Computed values

Calculations on BeZn2Te3 (space group P3m1) (at 1 GPa) with TM (remark: doubtful: the cell isn't fully relaxed) yield a cell volume per atom of 25.4 Å³/atom. With DFT-PBEsol, we obtain for GaAlSc (space group Cmcm) a cell volume per atom of 17.8 Å³/atom. With DFT-PBEsol, we obtain for Ta2CN (space group Cmc21) a cell volume per atom of 10.9 Å³/atom. With HISS, we obtain for Ga4NP2Sb (space group P3m1) (-1% [1-100] uniaxial strain) a cell volume per atom of 19.4 Å³/atom. With hybrid DFT (HSE06), we obtain for Nb2Sc5O12 (space group C2/m) (-0.5% (100) biaxial strain) a cell volume per atom of 11.4 Å³/atom. With hybrid DFT (HSE06), we obtain for AgTi4 (space group I4/mmm) a cell volume per atom of 17.3 Å³/atom. With PET-OMat-S (machine-learned potential), we obtain for Al4CuAg (space group P4/mmm) a cell volume per atom of 17.5 Å³/atom. Calculations on AlCuPtTi (space group F-43m) with DFT (r2SCAN) yield a cell volume per atom of 14.3 Å³/atom. Calculations on GdSbO4 (space group P2/c) with DFT-PBEsol yield a cell volume per atom of 12.8 Å³/atom. Calculations on ZnFe3C (space group Pm-3m) with DFT (r2SCAN) yield a cell volume per atom of 11.1 Å³/atom. With PET-OMat-S (machine-learned potential), we obtain for GaZnPd4P (space group P4/mmm) a cell volume per atom of 15.1 Å³/atom. Calculations on NiO (nickel oxide) (space group R-3m) (-1% [1-100] uniaxial strain) with hybrid DFT (HSE06) yield a cell volume per atom of 9.1 Å³/atom. As measured, unstrained NiO (Fm-3m) has a volume of 9.08 Å³/atom (diffraction). With DFT-PBEsol, we obtain for tetragonal lanthanum oxyfluoride a cell volume per atom of 15.7 Å³/atom. In the lab, LaOF (P4/nmm) shows a volume of 16.32 Å³/atom (diffraction). With DFT (LDA), we obtain for Na3SeH (space group Pm-3m) a cell volume per atom of 17.1 Å³/atom. Calculations on Al2ZnSiN4 (space group I-42m) with r²SCAN+SOC yield a cell volume per atom of 10.3 Å³/atom. With r²SCAN+rVV10, we obtain for ordered Ge0.25Si0.75 (space group P2/m) (-1.5% (010) biaxial strain) a cell volume per atom of 20.1 Å³/atom.